Computed values

In2Ni3Pd (P-6m2) was studied in GGA-PBE, where its formation enthalpy equals -0.1 eV atom⁻¹.

Within r²SCAN, Nb2SnO6 (P-3m1) (at 4 GPa) is found to have a change in cell volume of -2.437 %.

Within GGA-PBEsol, CrO (P42/mmc) ((001) biaxial strain, ε_∥ = +1.6%, ε_⊥ = 0) is found to have a net magnetization of 0.0 Bohr magnetons per atom.

Within PBE+rVV10L, P2Se5 (Fdd2) is found to have a theoretical smallest direct gap of 0.522 eV.

Within BLYP, Al2CGeMg (P3m1) (pressurized to 3 GPa) is found to have a mean atomic volume of 16 Å³/atom.

In the lab, unstrained HfO4Si (amorphous) shows a static permittivity of 15. HfO4Si (I-4m2) ((001) in-plane biaxial strain of -1.5%) was studied in DFT-LDA, where its static dielectric constant equals 11.

Al2GaN4Y (P-42m) (+1.8% [110]/[001] shear strain) was studied in HSE06@PBE, where its theoretical smallest direct gap equals 3.782 eV.

Within r²SCAN, GeO6Si2 (C2) (remark: doubtful) is found to have a directionally averaged hole effective mass (harmonic mean) of 3.550 mₑ.

Within GGA-PBEsol, Cd2MgS2Se (Imm2) is found to have a volumetric mass density of 4.319 g/cm3, a ⟨d_NN⟩ of 2.489 Å, a lattice parameter along the a axis of 4.153 Å, a unit-cell parameter b of 12.41 Å, a lattice constant c of 5.850 Å and a ⟨d_NN⟩ (Mg site, 4-fold coordination) of 2.499 Å.

Within r²SCAN, C4CrMoW2 (Pmm2) (Pmm2-type order, 44% pairs of dissimilar atoms) is found to have a lattice parameter along the a axis of 2.881 Å, a unit-cell parameter b of 5.568 Å, a lattice constant c of 4.964 Å, a volumetric mass density of 11.75 g/cm3 and a ⟨d_NN⟩ of 2.144 Å.

O6Sr2TiZr (Pmm2) was studied in GGA-PBE, where its formation enthalpy equals -3.2 eV atom⁻¹.

Within GGA-PBE, Co7Ge6Zr4 (Im-3m) is found to have a DOS within ~0.4 eV of E_F of 0.537 states/eV per atom.

Experiment gives Si2Ti (Fddd) a = 4.8, b = 8.268, c = 8.552 Å (diffraction, on the paper's own axes). Experiment gives Si2Ti (orthorhombic, Fddd) at ambient pressure a density of 4150 kg/m³. C54-Si2Ti (pressurized to 8 GPa) was studied in GGA-PBEsol, where its lattice parameter along the a axis equals 4.680 Å, its unit-cell parameter b equals 8.020 Å, its lattice constant c equals 8.403 Å, its volumetric mass density equals 4.383 g/cm3, its ⟨d_NN⟩ equals 2.490 Å and its distance from silicon to the closest atom in its first coordination shell equals 2.483 Å.

Within GGA-PBE, S4SnZr (P-4m2) is found to have a volumetric mass density of 4.239 g/cm3, a ⟨d_NN⟩ of 2.529 Å, a lattice parameter along the a axis of 4.395 Å, a lattice constant c of 6.859 Å and a ⟨d_NN⟩ (Zr site, 4-fold coordination) of 2.494 Å.

ordered W0.5Mo0.5Te2 (P-6m2) (pressurized to 4 GPa) was studied in rev-vdW-DF2, where its mean atomic volume equals 24 Å³/atom.

When CdTe (F-43m) is measured, the volume is 34.01 Å³/atom (diffraction). Within Stillinger-Weber (force field), wurtzite CdTe (P63mc) is found to have a mean atomic volume of 34 Å³/atom.

AsCuS2 (P3m1) was studied in SCAN, where its formation enthalpy equals -0.2 eV atom⁻¹.

Within GGA-PBEsol, CdGaInO4 (R3m) is found to have a volumetric mass density of 6.692 g/cm3, a ⟨d_NN⟩ of 2.040 Å, a lattice parameter along the a axis of 3.383 Å, a lattice constant c of 27.11 Å and a ⟨d_NN⟩ (Cd site, 4-fold coordination) of 2.159 Å.

Experimentally, unstrained SiC (3C, F-43m) has a band gap of 2.2 eV (bulk). 3C-SiC (F-43m) (+0.75% uniaxial strain along [110]) was studied in GGA-PBE, where its theoretical energy gap equals 1.3 eV.

F6HgMoRb2 (Fm-3m) was studied in PW91, where its theoretical energy gap equals 0.0 eV.

Within GGA-PBEsol, Si6GeSn5 (Cm) (+6.75% shear strain between [010] and [001]) is found to have a strain-induced change in total energy of 8.648 meV/atom and a σ_shear of 1.486 GPa.

TiPdSi2 (P21/m) was studied in GGA-PBEsol, where its lattice parameter along the a axis equals 4.869 Å, its unit-cell parameter b equals 3.522 Å, its lattice constant c equals 6.860 Å, its volumetric mass density equals 5.952 g/cm3, its ⟨d_NN⟩ equals 2.420 Å and its β (conventional cell) equals 93.32 °.

Cu2ScTi (P4/mmm) ((001) in-plane biaxial strain of -3.6%) was studied in PBE+D2, where its net magnetization equals 0.0 Bohr magnetons per atom.

Within DFT-LDA, Ag2CoCu (R3m) (-2% uniaxial strain parallel to [0001]) is found to have a mean atomic volume of 13 Å³/atom.